Computed values

- Co2PF (R-3m), at 6 GPa: PET-OMAD-S (machine-learned potential) volume 9.7 Å³ per atom
- minium (trilead tetraoxide): DFT-PBEsol volume 18.5 Å³ per atom; vs experiment: volume 18.20 Å³/atom (293 K, diffraction)
- PtAgCu2 (R-3m), +1.6% uniaxial strain along [0001]: DFT-PBE volume 14.6 Å³ per atom
- Mg2CdO3 (Immm): optB88-vdW volume 11.1 Å³ per atom
- Ni9B2Si4 (I-42m, tetragonal): DFT-PBE volume 10.4 Å³ per atom
- RuBiO3 (R3c, rhombohedral), +1% biaxial strain in the (0001) plane: DFT-PBEsol volume 11.9 Å³ per atom
- NbSi3C2Ge2 (P3m1, trigonal): DFT (LDA) volume 14.5 Å³ per atom
- SnNa4O3 (Cc, monoclinic), -1.6% biaxial strain in the (100) plane: DFT-PBEsol volume 16.3 Å³ per atom